Simulation summary

compound, space group, system, method, result, lab value
InGaAl2P4, Cm, -1.5% isotropic strain within the (001) plane, MS1, calculated smallest direct gap 2.140 eV, -
MgIn2SiN4, I-42m, -, HISS, calculated smallest direct gap 3.361 eV, -
In2Al2PAs3, R3m, shear strain of +2.25% between the [1-100] and [11-20] directions, optB86b-vdW, calculated smallest direct gap 0.576 eV, -
Be2Hg2STe3, Pmm2, -, HISS, calculated smallest direct gap 1.334 eV, -
In2AlP2As, P3m1, -, LDA (VWN), calculated smallest direct gap 0.760 eV, -
Ba3Zn2P4, C2/m, -, B3LYP, calculated smallest direct gap 0.869 eV, -
K4TeSe, P4/mmm, -, vdW-DF3-opt2, calculated smallest direct gap 1.950 eV, -
SrHfO3, R-3, +2% biaxial strain in the (0001) plane, HSE06, calculated smallest direct gap 5.963 eV, "SrHfO3 (Pnma): band gap = 6.1 eV (film, spectroscopic ellipsometry)"
KGeO2H, Cmcm, -, evGW0@r²SCAN, calculated smallest direct gap 7.015 eV, -
B5N4P, I-4, -, RS-DDH, calculated smallest direct gap 5.130 eV, -
Cd4S2SeTe, I-42m, -, vdW-DF3-opt2, calculated smallest direct gap 0.454 eV, -
HgZn4S5, I-4, +1.6% isotropic strain within the (001) plane, HLE17, calculated smallest direct gap 2.347 eV, -
barium aluminum niobate, Fm-3m, +1% [111] uniaxial strain, M06-SX, calculated smallest direct gap 5.031 eV, -
In2TaNbO8, P2, -, HSE06, calculated smallest direct gap 5.163 eV, -
MgZnO2, P-3m1, +1% [0001] uniaxial strain, r²SCAN+D3(BJ), calculated smallest direct gap 2.538 eV, "MgZnO2 (alloy, P63mc): band gap = 4.5 eV (film)"
lithium orthoniobate, I4/mmm, at 1.5 GPa, evGW0@PBEsol, calculated smallest direct gap 3.220 eV, -
magnesium tantalate, Imm2, -, HSE06, calculated smallest direct gap 4.622 eV, MgTa2O6 (P42/mnm): band gap = 4.28 eV (absorption edge in optical transmission)
NaK2Cl3, I4/mmm, -, HSE06, calculated smallest direct gap 6.309 eV, -
beta-Ga2O3, C2/m, -1.6% uniaxial strain along [100], vdW-DF2, calculated smallest direct gap 1.581 eV, "unstrained Ga2O3 (β, C2/m): smallest direct gap = 4.9 eV (ARPES)"
Ga6P4AsSb, P3m1, -, HSE06, calculated smallest direct gap 0.310 eV; hole effective mass (harmonic mean over directions) 0.217 mₑ, -
Zn2Hg2SSe3, P3m1, -, r²SCAN+D3(BJ), calculated smallest direct gap 0.317 eV, -
SrAlInSnO6, R3, +2% isotropic strain within the (11-20) plane, optB88-vdW, calculated smallest direct gap 2.818 eV, -
WSe2, R3m, on the lattice of WS2, B1WC, calculated smallest direct gap 2.346 eV, "unstrained WSe2 (2H, P63/mmc): smallest direct gap = 1.73 eV"
magnesium selenide, P42/mnm, +0.8% isotropic strain within the (100) plane, GW (G0W0@HSE06), calculated smallest direct gap 4.537 eV, "unstrained MgSe (zinc blende, F-43m): band gap = 4.05 eV (300 K)"
CsCuS, Cmcm, -1.2% [010] uniaxial strain, HSE06, calculated smallest direct gap 2.702 eV, -
GaGeO3, P-31m, -2.4% [11-20] uniaxial strain, r2SCAN, calculated smallest direct gap 3.264 eV, -
B1 barium oxide, -, at 2 GPa, r2SCAN, calculated smallest direct gap 2.291 eV, "BaO (NaCl type, Fm-3m) at ambient pressure: smallest direct gap = 3.98 eV (single crystal, 2 K, direct gap at X point)"
MgAg2GeSSe3, Cm, at the lattice parameters of MgAg2SiSSe3, HSE06, calculated smallest direct gap 1.383 eV, -
wurtzite gallium nitride, P63mc, shear strain of +4.5% between the [0001] and [1-100] directions, r2SCAN, calculated smallest direct gap 2.179 eV, unstrained GaN (P63mc): band gap = 3.34 eV
Li2SnF6, P-31m, -, sX-LDA, calculated smallest direct gap 8.630 eV, -
RbLiTa2O6, Pmm2, -, WC, calculated smallest direct gap 2.243 eV, -
WAlO4, C2/m, +1% isotropic strain within the (001) plane, DD-r²SCANH, calculated smallest direct gap 2.895 eV, -